Experiment gives unstrained InTaO4 (P2/c) a volume of 11.98 Å³/atom (diffraction). Within PET-MAD-S 1.6 (machine-learned potential), InTaO4 (indium orthotantalate) (No. 65) (biaxially strained by -2% in the (100) plane) is found to have a mean atomic volume of 12 A^3/atom. Within PBE+D4, Hg2Cd2SeSTe2 (No. 25) (biaxially strained by -2.25% in the (010) plane) is found to have a mean atomic volume of 31 A^3/atom. As measured, DyCoSi (Pnma) has a volume of 16.86 Å³/atom (diffraction). Within DFT (PBE), DyCoSi (Pnma) is found to have a mean atomic volume of 17 A^3/atom. HfPbCSn (P3m1) was studied in SevenNet-0 (machine-learned potential), where its mean atomic volume equals 23 A^3/atom. In experiments on unstrained SiC (51-layer polytype, R3m), the volume is 10.34 Å³/atom (diffraction). 51R-carborundum (biaxially strained by +0.5% in the (0001) plane) was studied in r2SCAN meta-GGA, where its mean atomic volume equals 10 A^3/atom. Measurements on unstrained Li2O (Fm-3m) find a volume of 8.22 Å³/atom (diffraction). Within PET-MAD-S 1.6 (machine-learned potential), antifluorite dilithium oxide (biaxially strained by +3.6% in the (110) plane) is found to have a mean atomic volume of 8 A^3/atom. Within PET-OMat-S (machine-learned potential), SnFe2SrO6 (No. 123) is found to have a mean atomic volume of 12 A^3/atom. Within MEAM (force field), Ni12Fe3Mn (No. 123) (biaxially strained by -1.6% in the (001) plane) is found to have a mean atomic volume of 11 A^3/atom. Within MACE-MPA-0 (machine-learned potential), TiGeO4 (No. 65) is found to have a mean atomic volume of 10 A^3/atom. Within MACE-MPA-0 (machine-learned potential), Na2AgAl3O6 (C2/m) (C2/m order with 56% unlike pairs) is found to have a mean atomic volume of 10 A^3/atom. AlGaLu2O6 (No. 8) was studied in DFT (PBEsol), where its mean atomic volume equals 12 A^3/atom. spinel CdAl2O4 (Fd-3m) was studied in revPBE, where its mean atomic volume equals 11 A^3/atom. Within DFT (PBE), TiNiSi2 (P4/mmm) (-3% biaxial strain in the (001) plane) is found to have a mean atomic volume of 12 A^3/atom. Within DFT (PBEsol), TaNbSe8 (P422) (+0.8% biaxial strain in the (001) plane) is found to have a mean atomic volume of 22 A^3/atom. Hf2Ti3C2N3 (No. 160) (biaxially strained by +1.2% in the (0001) plane) was studied in r2SCAN meta-GGA, where its mean atomic volume equals 11 A^3/atom. ordered Ta0.5Nb0.5N (No. 59) was studied in DFT (PBE), where its mean atomic volume equals 11 A^3/atom.